Simulation summary

We ran MACE-MPA-0 (machine-learned potential) on YAlO3 perovskite and found that its cell volume per atom is 10.5 Å3/atom. Experimentally, YAlO3 (P63/mmc) has a volume of 12.34 Å³/atom (diffraction).